DFT results

Within r²SCAN+U, LuVO3 perovskite(100) (on: cation) (remark: with the NH3 split) is found to have a ΔE_ads(NH3) at a metal/metalloid cation site of -1.85 eV. RhAlSi [P21/m] was studied in r²SCAN, where its net spin moment equals 0.00 μB/atom. zinc-blende LiF [F-43m] was studied in r²SCAN, where its bulk modulus B equals 58 GPa. In the lab, LiF (NaCl structure, Fm-3m) shows a bulk modulus of 67.1 GPa (298 K, adiabatic). Sc24CrSe23S24 [P1] was studied in r²SCAN, where its volume equals 21.2 A^3/atom. G-type cerium pyrosilicate was studied in r²SCAN, where its formation energy per atom equals -3.44 eV per atom. Within HSE06, Sr2CaTi3O9 [P4/mmm] (carriers: electrons) is found to have a me* (HSE06, lightest direction) of 0.65 m0, a largest principal electron effective mass (HSE06) of 0.70 m0, an assured electron density-of-states effective mass (HSE06) of 1.65 m0, a HSE06 conduction-band complexity factor of 3.9, an assured n-type complexity factor calculated with the HSE06 hybrid functional of 3.9 and a smallest HSE06 direct gap between the first and second conduction bands near the band edge of 0.00 eV. BiZrO3F(001) [P-1] was studied in r²SCAN+rVV10, where its surface energy σ equals 0.76 J m-2. Mg16ZrSn8Ge7P32(110) [I-4] was studied in r²SCAN, where its surface energy σ equals 0.80 J m-2. Within HSE06, Cu2InGaS4 [I-4] is found to have a formation energy per atom of -0.68 eV per atom. Within r²SCAN+rVV10, a neutral Cd vacancy in MgCdSi2As4 [I-4] (Cd-rich growth conditions) is found to have a ΔEf of 2.71 eV. Within the study of a defect (r²SCAN+rVV10, against HSE06's band edges), interstitial H in Sb2F7 [P21/m] is found to have a mid-gap defect formation energy in the most favourable chemical-potential limit of 0.51 eV. The (010) surface of HfAsS [Immm] was studied in r²SCAN+rVV10, where its surface energy σ equals 0.98 J m-2. Within r²SCAN, Cr3Pt12Al [P4/mmm] (remark: the magnetic order is undecided) is found to have a largest atom-resolved magnetic moment of 3.11 Bohr magnetons, a volume magnetization μ0M of 0.44 T, an unsigned degree of spin polarisation at EF of 49 % and a FM stabilisation energy against the most favourable competing order of 0.0 meV per magnetic atom. Cs2NaYCl6 (dicesium sodium yttrium hexachloride) [Fm-3m] was studied in r²SCAN+rVV10, where its formation energy per atom equals -2.54 eV per atom. In the lab, it shows a formation enthalpy of -2400 kJ/mol, or -2.5 eV/atom (ideal cryolite (elpasolite), cubic, single crystal, 298 K, solution calorimetry with thermochemical cycle). Bi2Ge3O9 [P63/m] was studied in DD-RSH-CAM with spin-orbit coupling, where its offset of the lowest direct gap above the band gap calculated with DD-RSH-CAM equals 0.00 eV. Within r²SCAN+rVV10, ZrSI [Pmmn] is found to have a calculated E_gap of 0.00 eV. Within RPBE, B31 nickel monosilicide(111) is found to have a ΔE_ads of undissociated H2 at the RPBE level of -0.35 eV. Na3AlP2 [Ibam] was studied in r²SCAN, where its formation energy per atom equals -0.66 eV per atom. V2CAs [P63/mmc] was studied in r²SCAN, where its rigidity modulus equals 130 GPa and its Young modulus equals 326 GPa. Within r²SCAN+rVV10, a (010)-oriented surface of Li3SbS4 (lithium tetrathioantimonate) [Pmn21] (atoms: as cut) is found to have an ionization energy (IE) calculated with a semilocal XC functional of 6.01 eV and a semilocal EA of 3.39 eV. CeAsS [Pnma] was studied in r²SCAN, where its crystallographic density Dx equals 5.94 g/cm3, its energy relative to the most stable decomposition products equals -93 meV/atom, its cohesive energy per atom equals 5.09 eV per atom and its D(EF) equals 0.21 per eV per atom. Within r²SCAN, CaGeO3 (calcium metagermanate) [P21/c] is found to have a rigidity modulus of 34 GPa and a Young modulus of 90 GPa. Measurements on CaGeO3 (perovskite, Pnma) find a shear modulus of 109 GPa (isotropic aggregate). Mg3HgS4 [I-42m] was studied in HSE06, where its calculated E_gap equals 3.17 eV. Within r²SCAN, FeCuSn [P4/nmm] is found to have a rigidity modulus of 45 GPa and a Young modulus of 120 GPa. Interstitial Na in zincite (zinc monoxide) was studied in the study of a defect (r²SCAN, against HSE06's band edges), where its mid-gap defect formation energy in the most favourable chemical-potential limit equals 0.51 eV and its interstitial formation energy at mid-gap (elemental reference) equals -0.15 eV. Within DD-RSH-CAM with spin-orbit coupling, Li2CdGeS4 [Pmn21] is found to have an offset of the lowest direct gap above the band gap calculated with DD-RSH-CAM of 0.00 eV. Within r²SCAN, TiIr4 [C2/m] (NSP calculation) is found to have a calculated E_gap of 0.00 eV. The (111) surface of CsHg2Bi [Pnma] was studied in r²SCAN (remark: perhaps lowered by a distortion), where its surface energy σ equals 0.16 J m-2. Within PBEsol, C11b Zr2Pd is found to have a crystallographic density Dx of 8.24 g/cm3, an energy relative to the most stable decomposition products of -36 meV/atom and a D(EF) of 0.65 per eV per atom. As measured, Zr2Pd (amorphous) has a density of 7.85 g/cm³ (melt-spun metallic glass, nominal composition). YCuIn [P-62m] was studied in r²SCAN, where its crystallographic density Dx equals 7.07 g/cm3, its energy relative to the most stable decomposition products equals -38 meV/atom, its cohesive energy per atom equals 3.98 eV per atom and its D(EF) equals 0.37 per eV per atom. Within PBEsol, ScNi [Pm-3m] is found to have a rigidity modulus of 50 GPa and a Young modulus of 131 GPa. Within r²SCAN+rVV10, Sr3Ga4O9(100) [P-1] is found to have a semilocal EA of 2.01 eV and an ionization energy (IE) calculated with a semilocal XC functional of 5.57 eV.